- Rh2O3(II)-type In2O3: r2SCAN+D4 average volume per atom 12.3 Å3/atom [experiment: In2O3 (R-3c): volume 12.61 Å³/atom (diffraction)]
- Fe2CoGe (C2/m): r2SCAN average volume per atom 12.2 Å3/atom
- Pb3HgSTe3 (R3m): PBEsol average volume per atom 29.7 Å3/atom
- Mg6GaSn (P4/mmm): rMS-RPBEl average volume per atom 22.0 Å3/atom
- ordered Ba0.2Ca0.8Te (C2/m), under biaxial strain of -3% in the (001) plane: MACE-MPA-0 (machine-learned potential) average volume per atom 33.7 Å3/atom
- Sc3AuZn3Si2 (P-62m): r2SCAN average volume per atom 16.9 Å3/atom
- ZnSnAs2 (R3m): HISS+SOC average volume per atom 25.0 Å3/atom [experiment: ZnSnAs2 (I-42d): volume 25.04 Å³/atom (diffraction)]
- PtSiS (Pca21), pressure: 15 GPa: r2SCAN-L average volume per atom 15.2 Å3/atom